First-principles data

TlSe-type TlS was studied in vdW-DF2, where its cell volume per atom equals 30.4 A^3/atom. In the lab, it shows a volume of 25.76 Å³/atom (diffraction).
ZnWO$_{4}$ in P2/c was studied in PBE (remark: the highest polar mode's), where its Γ-point TO mode frequency equals 823 cm^-1.
Within rev-vdW-DF2, D88 Ti$_{5}$Si$_{3}$ is found to have an elastic stiffness constant C$_{33}$ of 273 GPa, an elastic stiffness constant C$_{44}$ of 92.8 GPa and an elastic stiffness constant C$_{66}$ of 84.7 GPa. In the lab, it shows a C33 of 268 GPa (hexagonal Ti5Si3, 298 K), a C44 of 93 GPa (hexagonal Ti5Si3, 298 K) and a C66 of 89.3 GPa (single crystal, rectangular parallelepiped resonance).
pyrochlore Nd$_{2}$Zr$_{2}$O$_{7}$ was studied in revPBE+D3 (remark: the highest of several), where its longitudinal optical phonon frequency at the Γ point equals 654 cm^-1.
Within LAK, antifluorite Mg$_{2}$Pb (on the r2SCAN structure) is found to have a calculated band-gap energy of 0.00 eV.
1T-SnSe2 in P-3m1 was studied in LAK, where its ΔH$_{f}$ equals -0.31 eV atom⁻¹. Measurements on it find a formation enthalpy of -124.7 kJ/mol (298 K).
orthorhombic TbMnO$_{3}$ was studied in revPBE (remark: 4f levels left out), where its calculated band-gap energy equals 0.89 eV. Experiment gives TbMnO3 (Pnma) a smallest direct gap of 1.7 eV (single crystal, 295 K, ellipsometry).
Within revPBE, YAu3 in Pmmn is found to have a length of lattice vector a of 5.085 Å, a b lattice parameter of 6.288 Å and a c of 5.178 Å.
TmTe in Fm-3m was studied in PET-OMat, harmonic, on a structure that the potential relaxed and DFT didn't (remark: without LO-TO splitting), where its highest phonon wavenumber at q = 0 (without LO–TO splitting) equals 145 cm^-1. Experimentally, it has a zone-centre TO phonon of 115 cm⁻¹ (IR reflectivity).
tetragonal CsAuBr3 perovskite in I4/mmm (on the r2SCAN+rVV10 structure) was studied in DD-RSH-CAM (remark: without spin–orbit coupling, which may invert its bands), where its calculated band-gap energy equals 0.83 eV. Experiment gives CsAuBr3 (I4/mmm) a band gap of 1.6 eV (optical measurement).
Mo2N in I41/amd was studied in LAK, where its K$_{0}$ equals 295 GPa. When Mo2N (phase not stated) is measured, the bulk modulus is 301 GPa.
Within BLYP, Ba in Im-3m is found to have a K$_{0}$ of 8 GPa. Experimentally, it has a bulk modulus of 10 GPa.
Within r2SCAN+D4, CdCl$_{2}$ in R-3m is found to have a cell volume per atom of 25.1 A^3/atom. When it is measured, the volume is 24.94 Å³/atom (diffraction).
Within r2SCAN with independent particles and HSE06's gap, where absorption reaches 1 per μm, Bi$_{7}$O$_{5}$F$_{11}$ in C2 (on the r2SCAN structure) is found to have a calculated optical gap of 5.42 eV. As measured, it has a band gap of 4.05 eV (UV-vis diffuse reflectance).
Ni$_{3}$(BO$_{3}$)$_{2}$ in Pnnm was studied in revPBE, where its ε$_{∞}$ equals 6.10.
orthorhombic SmCrO$_{3}$ was studied in r2SCAN0, where its length of lattice vector a equals 5.496 Å, its b lattice parameter equals 7.611 Å and its c equals 5.330 Å. Experimentally, it has a = 3.86 Å (perovskite, pseudocubic cell, on the paper's own axes).
Within BLYP, Ba$_{3}$Sr$_{2}$Ti$_{5}$O$_{15}$ in C2/m is found to have a ΔH$_{f}$ of -3.21 eV atom⁻¹.
ZrSe3 in P21/m (on the r2SCAN+rVV10 structure) was studied in G0W0@HSE06, where its calculated band-gap energy equals 1.41 eV. As measured, it has a band gap of 1.1 eV (single crystal, 295 K, optical absorption).
Within BEEF-vdW, with its ensemble's spread, A15 Mo3Al in Pm-3n is found to have a ΔH$_{f}$ of -0.24 eV atom⁻¹.
Within r2SCAN+rVV10, Rb$_{2}$AgVS$_{4}$ in Fddd is found to have a length of lattice vector a of 5.784 Å, a b lattice parameter of 13.261 Å and a c of 22.892 Å. As measured, it has a = 5.82, b = 13.359, c = 23.184 Å (diffraction, on the paper's own axes).
Ba$_{3}$NiTa$_{2}$O$_{9}$ in P-3m1 was studied in BLYP (remark: of the electrons alone, at long wavelengths), where its refractive index n equals 2.29 and its linear birefringence equals 0.0102.
Within HSEsol, Rh$_{2}$O$_{3}$ in R-3c is found to have a calculated band-gap energy of 2.55 eV. Experimentally, Rh2O3 (R-3c) has an optical gap of 1.22 eV (corundum, 298 K, indirect, reflectance).
HfGeO$_{4}$ in I4$_{1}$/a was studied in r2SCAN+D3, where its isotropic modulus of rigidity equals 106 GPa, its orientation-averaged Young's modulus equals 278 GPa, its polycrystalline Poisson's ratio ν equals 0.309, its elastic stiffness constant C$_{11}$ equals 449 GPa, its elastic stiffness constant C$_{12}$ equals 185 GPa and its elastic stiffness constant C$_{13}$ equals 147 GPa.
Within MS2, hexagonal FeGe in P6/mmm is found to have a μ$_{spin}$(Fe) of 1.31 μ_B. In the lab, it shows an ordered moment of 1.7 μB (hexagonal, for Fe, neutron diffraction).
Within r2SCAN0, Cr$_{2}$GaC in P6$_{3}$/mmc is found to have an elastic stiffness constant C$_{33}$ of 279 GPa, an elastic stiffness constant C$_{44}$ of 95.9 GPa and an elastic stiffness constant C$_{66}$ of 104 GPa.
chalcopyrite-type ZnGeP$_{2}$ was studied in revPBE+D3, where its calculated E$_{g}$^dir equals 1.39 eV. In the lab, ZnGeP2 (I-42d) shows a smallest direct gap of 2.37 eV (chalcopyrite, 298 K).
BaGd$_{2}$CuO$_{5}$ in Pnma was studied in PBE0, where its calculated band-gap energy equals 4.40 eV.
chalcopyrite ZnSiP$_{2}$ (on the r2SCAN structure) was studied in r2SCAN with independent particles and HSE06's gap, where its ε$_{∞}$ equals 9.05. Measurements on ZnSiP2 (I-42d) find an electronic permittivity of 9.6 (in the basal plane).
WCl$_{4}$ in C2/m was studied in vdW-DF2, where its total magnetic moment per atom equals 0.00 μ_B/atom.
1T-PtS$_{2}$ was studied in MS2, where its length of lattice vector a equals 3.530 Å and its c equals 5.921 Å. In experiments on it, a = 3.544, c = 5.029 Å (CdI2 type).
P$_{2}$Se$_{5}$ in P2$_{1}$/c was studied in PBE0, where its ΔH$_{f}$ equals -0.05 eV atom⁻¹.
Within TASK, spinel MnFe2O4 in Fd-3m (on the r2SCAN+U structure) is found to have a calculated E$_{g}$^dir of 0.73 eV.